First-principles data

Formula	Space group	Case	Functional	Calculated lowest direct bandgap [eV]	lab value
Li5TaO5	C2/m	+0.75% uniaxial strain along [100]	PBE	3.851	-
ordered Hf$_{0.5}$Zr$_{0.25}$Ti$_{0.25}$O$_2$	P-42m, No. 111	+0.75% uniaxial strain parallel to [100]	LDA	3.340	-
ordered Ba$_{0.5}$Ca$_{0.5}$FCl	P4mm, No. 99	+1.6% strain along the [001] axis, no transverse cell relaxation	PW91	5.022	-
TlReS$_4$	I4$_1$/amd, No. 141	under an applied pressure of 3 GPa	HSE06@PBE	1.472	-
BN	Fmm2, No. 42	-	HSE03	5.643	BN (hexagonal (h-BN), P63/mmc): smallest direct gap = 6.45 eV (film, doped, 300 K, photocurrent excitation spectroscopy)
ordered GeS$_{0.25}$Se$_{0.75}$	Pm, No. 6	biaxially strained by -1% in the (001) plane	rev-vdW-DF2	0.826	-
Ba$_2$HfS$_4$	I4/mmm, No. 139	-	PBE0@PBE	2.655	-
Zn4STe3	Pmm2	-	PBE0	2.641	-